cubic Ba2CaSeO6 [Fm-3m], at the lattice parameters of Ba2SrSeO6
functional: HSE06
theoretical Eg: 3.98 eV

tetragonal CdMg4SSe4 [I-4m2]
functional: HSE06
theoretical Eg: 3.00 eV

Ti3S4Se2 [P3m1], on the lattice of Hf3S4Se2
functional: HISS+SOC
theoretical Eg: 0.99 eV

rhombohedral HgGa4P4Te [R3m], at the lattice parameters of HgGa4P4Se
functional: AM05
theoretical Eg: 0.00 eV

Li3Sb [Fm-3m]
functional: PBEsol+D3(BJ)
theoretical Eg: 0.72 eV
measured: band gap 1.25 eV (β)

Ba2BiTaO6 [C2/m]
functional: PBEsol
theoretical Eg: 2.37 eV
measured: Ba2BiTaO6 (R-3): band gap 3.2 eV (film, 40 nm, optical absorption)

rhombohedral cadmium oxide [R3m]
functional: rSCAN
remark: doubtful: the gap is so narrow that the bands may be crossed or inverted
theoretical Eg: 0.10 eV
measured: CdO (phase not stated): band gap 0.84 eV (indirect)

Ag2ZnCd [I-4m2], on the lattice of Ag2ZnIn
functional: HSE06
theoretical Eg: 0.00 eV